compound  symmetry  system  theory  volume [Å^3/atom]  lab value
vacancy-ordered double perovskite Rb₂WCl₆  -  -3% equibiaxial strain in (111)  revPBE  30.8  unstrained Rb2WCl6 (Fm-3m): volume 27.42 Å³/atom (293 K, diffraction)
Ag3Zn3Ge2  Pmm2  -  PBE  17.2  -
layered hexagonal aluminum nitride  -  -  PBEsol  9.8  AlN (P63mc): volume 10.43 Å³/atom (diffraction)
Ga₃AlAs₃Sb  Cm, No. 8  -  r2SCAN  24.3  -
CdMn₃Se₄  P3m1, No. 156  +2.4% equibiaxial strain in (0001)  MACE-MPA-0 (machine-learned potential)  28.1  -
In₂NSb  Cm, No. 8  uniaxial [100] strain of -1.2%  PBEsol  23.1  -
ordered Hf₀.₂₅Ti₀.₇₅O₂  C222, No. 21  uniaxial [100] strain of +0.75%  PBEsol  12.0  -
Ba₄HfO₆  R3̄c, No. 167  -0.5% equibiaxial strain in (0001)  PBE  18.4  -